First-principles data

At the r2SCAN+rVV10, corrected for spin-orbit coupling level, B2 YAu in Pm-3m shows a formation energy from the elements of -0.9 eV per atom.

At the r2SCAN+rVV10 level, orthorhombic rhodium germanide shows a formation energy from the elements of -0.6 eV per atom. Experimentally, RhGe (Pnma) has a formation enthalpy of -110 kJ/mol (by direct synthesis calorimetry).

According to OFR2, Ta<sub>4</sub>AlC<sub>3</sub> MAX phase has a formation energy from the elements of -0.6 eV per atom.

According to HSEsol, sodium trihydrogen selenite in P2<sub>1</sub>/c has a formation energy from the elements of -1.1 eV per atom. As measured, it has a formation enthalpy of -1316.6 kJ/mol (single crystal, 298.15 K, solution/reaction calorimetry).

At the B3LYP level, triniobium octabromide in R-3m (remark: it relaxed far from the starting structure) shows a formation energy from the elements of -1.1 eV per atom.

According to DFT (r2SCAN), orthorhombic chromium monoboride has a formation energy from the elements of -0.4 eV per atom. Experimentally, it has a formation enthalpy of -75.4 kJ/mol, or -0.391 eV/atom (orthorhombic).

At the DFT (PBEsol) level, bismuth oxyselenide in I4/mmm shows a formation energy from the elements of -1.0 eV per atom. Experimentally, Bi2O2Se (I4/mmm) has a formation enthalpy of -438 kJ/mol (give or take 0.035, at 298 K, from decomposition pressures).

According to BLYP, rutile nickel fluoride in P4<sub>2</sub>/mnm has a formation energy from the elements of -1.9 eV per atom. Measurements on it find a formation enthalpy of -157.2 kcal/mol (298 K).

At the PET-OMat (a learned potential that was trained on PBE), at its own relaxed structure and not DFT's level, hexagonal Mn5Si3 in P63/mcm shows a formation energy from the elements of -0.3 eV per atom. Measurements on Mn5Si3 (P63/mcm) find a formation enthalpy of -242 kJ/mol (298 K).

According to DFT (r2SCAN), B2 rhodium aluminide in Pm-3m has a formation energy from the elements of -1.2 eV per atom. As measured, it has a formation enthalpy of -212.7 kJ/mol (powder, direct synthesis calorimetry).

At the optB88-vdW level, YbB6 in Pm-3m shows a formation energy from the elements of -0.4 eV per atom.

According to r2SCAN+D3, L12 Pd<sub>3</sub>Pb has a formation energy from the elements of -0.3 eV per atom. In the lab, it shows a formation enthalpy of -118 kJ/mol, or -0.307 eV per atom (give or take 0.032, by direct synthesis calorimetry).

At the PBE+D3 level, beta-germanium disulfide in P2<sub>1</sub>/c shows a formation energy from the elements of -0.3 eV per atom. Measurements on it find a formation enthalpy of -125 kJ/mol, or -0.431 eV per atom (at 298 K, by fluorine bomb calorimetry).

At the r2SCAN+rVV10 level, BaPd(IO3)4 in P1 shows a formation energy from the elements of -0.8 eV per atom.

According to B3LYP, A15 Nb<sub>3</sub>Ir has a formation energy from the elements of -0.6 eV per atom.

According to vdW-DF3-opt2, Tl2Hg3Se4 in C2/c has a formation energy from the elements of -0.2 eV per atom.

According to AM05, CsCl-type TiOs has a formation energy from the elements of -0.7 eV per atom.

According to LAK, C15 HfV2 in Fd-3m has a formation energy from the elements of 0.0 eV per atom.

According to MS2, LuAu<sub>2</sub> in I4/mmm has a formation energy from the elements of -0.8 eV per atom.

According to PBE+D3, rock-salt calcium selenide in Fm-3m has a formation energy from the elements of -2.1 eV per atom. In experiments on it, the formation enthalpy is -368.2 kJ/mol (single crystal, 298 K).

At the MS2 level, zinc-blende copper(I) fluoride shows a formation energy from the elements of -0.6 eV per atom.

According to DFT (PBEsol), paraelectric antimony sulfoiodide has a formation energy from the elements of -0.3 eV per atom. Experiment gives SbSI (phase not stated) a formation enthalpy of -25.4 kcal/mol (vapour pressure measurement).

At the vdW-DF3-opt2 level, α-dibismuth trimolybdenum dodecaoxide shows a formation energy from the elements of -1.9 eV per atom.

According to optB86b-vdW, cubic Laves phase NdPt<sub>2</sub> has a formation energy from the elements of -1.1 eV per atom. Experiment gives NdPt2 (Fd-3m) a formation enthalpy of -293.8 kJ/mol (powder, direct synthesis calorimetry).

At the AM05 level, LaNi<sub>12</sub>B<sub>6</sub> in Cmc2<sub>1</sub> shows a formation energy from the elements of -0.4 eV per atom.

According to DFT (PBEsol), aragonite (calcium carbonate) has a formation energy from the elements of -2.3 eV per atom. As measured, it has a formation enthalpy of -1207.1 kJ/mol (aragonite).

According to revPBE+D3, aluminum tungstate in Pbcn (remark: D3 may have made this false) has a formation energy from the elements of -2.3 eV per atom.

According to r2SCAN0, zinc aluminate spinel has a formation energy from the elements of -3.0 eV per atom. Measurements on it find a formation enthalpy of -2067 kJ/mol (cubic).

According to MS2, colquiriite-type LiSAF has a formation energy from the elements of -3.6 eV per atom.

According to vdW-DF2, Heusler Rh<sub>2</sub>MnGe in Fm-3m has a formation energy from the elements of -0.3 eV per atom.

At the DFT (r2SCAN) level, thortveitite-type manganese pyrophosphate in C2/m shows a formation energy from the elements of -2.3 eV per atom.

At the PBE+D3 level, NaAsS<sub>2</sub> in P2<sub>1</sub>/c shows a formation energy from the elements of -0.6 eV per atom.